Calculated properties

- hexagonal Ba(SH)I in P63mc, no. 186: r2SCAN+rVV10 shifted to the HSE06 gap refractive index at long wavelengths 1.85, electronic permittivity 3.43, refractive index at 589 nm 1.90, birefringence at long wavelengths 0.020, birefringence at 589 nm 0.026, Abbe number 26
- hexagonal magnesium nickel gallium germanide (Mg3NiGa3Ge2) in P-62m, no. 189: r²SCAN unscreened plasma energy of free electrons 4.62 eV, least unscreened plasma energy over polarisations 3.83 eV, lowest plasmon 15.14 eV, sunlight absorbed by an opaque piece 37 %, daylight through a 10 nm film 10 %, width of hyperbolic range 0.00 eV
- tetragonal Sr2Pd4GeSi3 in P-4m2, no. 115: r²SCAN states at the Fermi level 0.45 per eV per atom
- Cs2Rb3AuP2 in P63/mmc: r2SCAN+rVV10 calculated least direct gap 0.71 eV, calculated band gap with spin-orbit coupling 0.44 eV
- cubic NbMnRuSn intermetallic in F-43m, no. 216: r²SCAN wavelength (dip in reflectance) 700 nm, reflectance (dip in reflectance) 48 %
- MnNi3 in R-3m: r²SCAN volume 11 Å³ per atom [lab value: MnNi3 (Pm-3m): volume 11.60 Å³/atom (diffraction)]
- Nb6CrRu5 in Cmmm: r²SCAN states at the Fermi level 1.02 per eV per atom
- monoclinic strontium silver iron chloride (SrAgFe2Cl8) in C2/m, no. 12: r2SCAN+U+rVV10 mean Bader charge (Ag) 0.65 e, mean Bader charge (Sr) 1.65 e, mean Bader charge (Fe) 1.47 e, mean Bader charge (Cl) -0.66 e
- monoclinic cesium neptunium oxide (Cs5NpO5) in C2/m, no. 12: r2SCAN+rVV10 calculated band gap with spin-orbit coupling 0.00 eV
- monoclinic lithium lead manganese oxide (Li4PbMnO6) in C2, no. 5: HSE06 calculated band gap 3.9 eV
- orthorhombic strontium calcium tin oxide (SrCaSn2O6) in Pmn21, no. 31, 119Sn Mössbauer spectrum: r²SCAN isomer shift against CaSnO3 or SnO2 (Sn) 0.07 mm/s, quadrupole splitting (Sn) -0.12 mm/s, field gradient Vzz (Sn) 1.26 ×10²¹ V/m², field gradient's asymmetry (Sn) 0.84
- monoclinic Ru5Ir7 intermetallic in Cm, no. 8: r²SCAN states at Fermi level with spin-orbit coupling 0.94 per eV per atom, cohesive energy with spin-orbit coupling 6.30 eV/atom